Simulation summary

Ti$_7$Ta(CO$_3$)$_{16}$ in P$\bar{1}$ by r²SCAN → V/N 12 Å^3/atom
Hf$_{15}$ReO$_{32}$ in Cm by r²SCAN → V/N 10 Å^3/atom
HfPtSi in Pnma by PBEsol → V/N 16 Å^3/atom; vs lab value: volume 15.91 Å³/atom (diffraction)
Ho$_6$WO$_{12}$ in R$\bar{3}$ by r²SCAN → V/N 13 Å^3/atom; vs lab value: volume 13.48 Å³/atom (diffraction)